DFT results

| formula | space group | method | calculated band-gap energy [eV] | observed |
|---|---|---|---|---|
| RaBaF4 | R-3m | DD-r2SCANH with spin-orbit coupling | 10.8 | - |
| hexagonal Rb3TaTe5 | P6_3/m, #176 | r²SCAN | 0.0 | - |
| monoclinic Li2Be(CO3)2 | C2, #5 | PBE0 | 8.3 | - |
| monoclinic NiMnO(AsO4) | C2/c, #15 | r2SCAN+U | 1.1 | - |
| sulvanite-type copper vanadium selenide | - | DD-r2SCANH with spin-orbit coupling | 1.7 | - |
| cubic sodium bismuthide (Na3Bi) | Fm-3m, #225 | HSE06 | 0.1 | Na3Bi (6-layer polytype, P63/mmc): band gap = 0.07 eV (film, 4 layers, 4.5 K, scanning tunnelling spectroscopy) |
| trigonal Sn5Sb2Te8 | P-3m1, #164 | HSE06 | 0.2 | - |
| trigonal Ce(HPO3)2 | P-3m1, #164 | HSE06 | 3.2 | - |
| tetragonal Ac2ThO4Br2 | I4/mmm, #139 | HSE06 | 5.6 | - |
| NbRh | Pmma | r²SCAN | 0.0 | NbRh (phase not stated): band gap = 0 eV (a metal, no gap) |
| rhombohedral KLaTe2 | R-3m, #166 | HSEsol | 2.1 | - |
| monoclinic ordered In0.75Ga0.25P | Pm, #6 | HSE06 | 1.4 | In0.75Ga0.25P (P63mc): band gap = 1.6 eV (nanostructure, 10 K, photoluminescence assigned to band-to-band emission) |
| rhombohedral MgV2H6 | R-3m, #166 | r²SCAN | 0.0 | - |
| rhombohedral HgCdBeP3N7 | R3m, #160 | HSE06 | 0.0 | - |
| orthorhombic Sr2CaMgSi2 | Pccm, #49 | HSE06 | 0.7 | - |
| LiScPdSn | F-43m | HSE06 | 0.6 | - |
| monoclinic Sr2YWO6 | P2_1/c, #14 | r²SCAN | 0.1 | - |
| monoclinic LuWN3 | C2/c, #15 | r2SCAN+rVV10 | 2.4 | - |
| orthorhombic MoFeP | Pnma, #62 | r²SCAN | 0.0 | - |
| half-Heusler ZrCoSb | - | HSE06 | 1.6 | - |
| orthorhombic K2NaAlH5 | Pmm2, #25 | HSE06 | 0.7 | - |
| tetragonal ZnPS3 | I4_1, #80 | HSE06 | 4.0 | ZnPS3 (C2/m): optical gap = 3.4 eV |
| cubic LaAlF6 | Fm-3m, #225 | r2SCAN0 | 10.5 | - |
| rhombohedral trisodium vanadate (Na3VO4) | R3m, #160 | r2SCAN+rVV10 | 3.8 | - |